Calculated properties

DFT (PBEsol) run on GeSi2O6 (C222), -1% uniaxial strain along [100] finished: average volume per atom = 14.6 Å^3/atom
PW91 run on tetragonal RbCuO (I4/mmm) finished: average volume per atom = 22.7 Å^3/atom [experiment: volume = 22.04 Å³/atom (diffraction)]
PBE+D3(BJ) run on monoclinic ZrTiS₂Se₂ (Pm) (remark: doubtful) finished: mean density of states in a window of roughly ±0.2 eV centred on EF = 0.132 states/eV per atom
LAK run on tetragonal MnHg₃ (P4/mmm) finished: magnetization M = 0.00 μB/atom
DFT (PBE) run on GaSbSTe2, sheet (remark: doubtful) finished: electron affinity χ = 5.49 eV
DFT (PBEsol) run on tetragonal Mg₂YCAs (P4mm) (remark: doubtful: it relaxed to a cell whose proportions differ from the given one's by over 8%) finished: lowest ω_opt(Γ) (< 0 if imaginary) = 58.86 cm⁻¹
PET-MAD-S 1.6+D3(BJ) (machine-learned potential) run on In8Te3Se3S2 (P3m1), +1.2% shear strain between [11-20] and [0001] finished: strain energy = 0.105 meV/atom, shear component of the stress tensor = 0.101 GPa
DFT (PBE) run on rhombohedral InGa₃O₆ (R3̄), R-3 order with 50% unlike pairs (remark: doubtful: it includes the strain energy of another functional's geometry) finished: relative energy vs. R3 ordering = 7.879 meV/atom